* Sn2Ge2O7 (P-1): HSE06 calculated bandgap energy 3.09 eV
* (111)-oriented half-Heusler SnPtTi surface (F-43m): r2SCAN+rVV10 (remark: from the mean of two faces 0.5 eV apart) semilocal electron affinity χ = E_vac − E_C 3.30 eV, ionization potential (semilocal DFT) 4.29 eV
* half-Heusler CoTiSb: r²SCAN modulus of rigidity 85 GPa, modulus of elasticity 215 GPa; vs measured: Young's modulus 196 GPa (half-Heusler, polycrystal, PEM)
* Cd4TeS3 (I-42m), (001) surface: r²SCAN surface energy γ 0.51 J/m2
* SrTi2Nb2O6 (P4/mmm): r2SCAN+U modulus of rigidity 103 GPa, modulus of elasticity 263 GPa
* cubic Co23Zr6 (Fm-3m): r²SCAN average volume per atom 13.1 Å^3/atom; vs measured: volume 13.17 Å³/atom (diffraction)
* (210)-oriented cubic InAuMg surface (F-43m): r2SCAN+rVV10 surface energy γ 1.08 J/m2
* TiPt7 (Fm-3m): r²SCAN net spin moment 0.00 μB/atom
* monoclinic Ti5HfN5 (C2/m), V_N×: r²SCAN net magnetic moment of the vacancy supercell relative to the pristine supercell 0.28 μ_B
* (11-20)-oriented trigonal Ir3Ti2Mg surface (P-3m1): the study of adsorption in HSE06+D4 (starting from r2SCAN's structures) HSE06-D4 E_ad of H -1.247 eV
* GdAl3 (Pm-3m), (211) surface: r²SCAN surface energy γ 1.12 J/m2
* (110)-oriented triclinic SnHgCu2Te2S2 surface (P1): r2SCAN+rVV10 (remark: may be polar) surface energy γ 0.47 J/m2
* (10-10)-oriented hexagonal TaScN2 surface (P6_3/mmc): RPBE O adsorption energy (RPBE) -2.455 eV
* (001)-oriented orthorhombic SnPd3Sc surface (Cmcm): r²SCAN surface energy γ 1.19 J/m2
* Bi25O38 (P1): r²SCAN mass per unit volume 8.81 g/cm^3, decomposition energy (negative if stable) 29 meV atom⁻¹, atomisation energy per atom 3.87 eV atom⁻¹
* CuCd2GaTe4 (I-42m), temperature: 300, carriers: holes, doping: 19: r²SCAN p-type power factor anisotropy at 300 K (AMSET, best-axis peak over worst-axis value at the same doping) 1.1, figure of merit zT at 300 K and optimal hole doping, using an assumed value of κ_l 0.50, hole deformation potential 2.0 eV, electronic contribution to the dielectric constant as entered in AMSET 9.5
* monoclinic NiTeO4 (P2_1/c): HSE06 average volume per atom 10.9 Å^3/atom
* monoclinic Ti4K2O9 (C2/m): the study of doping limits (r2SCAN, against HSE06's band edges) E_CBM − E_pin for n-type doping 0.03 eV, p-type doping limit above the VBM 2.11 eV
* rhombohedral NbSc24Y7O48 (R-3): r²SCAN formation energy from the elements -3.78 eV atom⁻¹
* tetragonal AuPd2 (I4/mmm): r2SCAN with the RPA's correction RPA-corrected mean E_vac for a set of vacancies 1.50 eV
* LuFeAl (Amm2): r²SCAN bulk modulus B 94 GPa
* triclinic V7IrAg8F48 (P-1): r²SCAN average volume per atom 14.0 Å^3/atom
* hexagonal Mn2Ni6PbTe3O18 (P6_3/m): r2SCAN+U bulk modulus B 156 GPa
* cubic Sc4As3 (I-43d): r²SCAN largest local moment 0.38 μ_B, μ_0M_s 0.22 T, magnitude of the spin polarization at the Fermi level 28 %, energy change from FM to the most stable non-FM ordering 10 meV per magnetic atom